DFT results

DFT-r2SCAN run on Hf2CoIr2NiAl2 [P-4m2] finished: elastic constant C13 = 166.7 GPa, elastic constant C33 = 262.1 GPa, elastic constant C44 = 101.0 GPa, largest spin moment on one atom = 1.428 μB, Poisson's ratio (Hill average) = 0.335, longitudinal speed of sound in a polycrystal = 4.829 km/s
DFT-PBEsol run on Mn3CoNi4 [P4/mmm], +3% biaxial strain in the (001) plane, other dimensions held finished: density of states within about 0.2 eV of the Fermi level = 1.391 states/eV per atom, spin polarisation near the Fermi level = 14.50 %, largest spin moment on one atom = 2.125 μB, mean in-plane stress, positive in tension = 10.70 GPa
HSE06+D3 run on C14H12Br4 [P-1], at 1 GPa finished: volume = 11.7 Å³/atom [measured: C14H12Br4 (P-1) at ambient pressure: volume = 12.28 Å³/atom (100 K, diffraction)]
OFR2 run on CaLaAgS2Se [Cmcm] finished: electron effective mass = 0.96 m_e
TASK run on MoCl6 [P-31m], at 1 GPa finished: calculated smallest direct gap = 1.477 eV
rev-vdW-DF2 run on GeSb2Te4 [R3m], -1.2% uniaxial strain along [11-20] finished: energy relative to the unstrained cell = 0.782 meV/atom, uniaxial stress, positive in tension = -0.659 GPa
DFT-HSE06 run on Y2C3N6 [C2/m], -1% uniaxial strain along [010] finished: volume = 12.7 Å³/atom
r²SCAN+D3(BJ) run on C6H14Cl2N2O2Zn [P-1], at 3 GPa finished: volume = 8.9 Å³/atom [measured: C6H14Cl2N2O2Zn (P-1) at ambient pressure: volume = 11.14 Å³/atom (150 K, diffraction)]
EAM (force field) run on Ti5MoFe6 [Immm], +1.2% uniaxial strain along [100] finished: energy relative to the unstrained cell = 1.069 meV/atom, uniaxial stress, positive in tension = 2.072 GPa
DFT-r2SCAN run on ordered Lu2Sn0.5Si0.5S [I-4m2] finished: lowest optical phonon at the zone centre (negative if imaginary) = 60.39 cm⁻¹
DFT-PBEsol run on Co5WSi4 [P4/mmm] finished: volume = 10.8 Å³/atom
DFT-r2SCAN run on double perovskite MgLa2GeO6, -1% biaxial strain in the (0001) plane finished: electron effective mass = 1.45 m_e
DFT-r2SCAN run on wolframite-type MnMoO4 (remark: not the ground state) finished: formation energy = -2.21 eV/atom [measured: MnMoO4 (C2/m): formation enthalpy = -1190 kJ/mol (298 K, thermochemical tables)]
DFT-HSE06 run on LaAgZn2 [Fm-3m], on the lattice of ZrAgZn2 finished: density of states within about 0.2 eV of the Fermi level = 0.227 states/eV per atom, mean Fermi velocity = 6.204 10⁵ m/s
DFT-HSE06 run on ordered AgAl0.25Ga0.75S2 [C2] finished: calculated smallest direct gap = 2.476 eV, hole mass (harmonic mean over directions) = 0.644 m_e
DFT-r2SCAN run on Mn4GaZn [Cmmm] finished: volume = 11.4 Å³/atom
PET-OMat-S (machine-learned potential) run on B2Al5As4Sb3 [R3m] finished: bulk modulus = 65 GPa
DFT (LDA) run on TaSe2 [P21/c] (remark: doubtful: it includes the strain energy of another functional's geometry) finished: formation energy = -0.62 eV/atom
OFR2 run on Mg3Pb4S3Se4 [R3m] finished: hole mass (harmonic mean over directions) = 0.268 m_e
DFT-r2SCAN run on Ti10B5CSi4 [Pm], +0.5% uniaxial strain along [100] finished: density of states within about 0.4 eV of the Fermi level = 0.436 states/eV per atom, energy relative to the unstrained cell = 0.121 meV/atom, uniaxial stress, positive in tension = 0.863 GPa
DFT-r2SCAN run on MgTaCo2 [Fm-3m], on the lattice of MgTaIr2 finished: mean distance to the nearest neighbour = 2.722 Å, mean distance from the Co site to its 8 nearest neighbours = 2.722 Å
DFT-r2SCAN run on CuAs2O4 [P42/mbc] finished: largest spin moment on one atom = 0.674 μB
MACE-MPA-0 (machine-learned potential) run on CaZnGe2O6 [R-3] finished: volume = 12.8 Å³/atom [measured: CaZnGe2O6 (C2/c): volume = 12.01 Å³/atom (298 K, diffraction)]
HSEsol run on Mg3La3Pt2Pd [P-62m], +1% biaxial strain in the (0001) plane finished: density of states within about 0.2 eV of the Fermi level = 0.618 states/eV per atom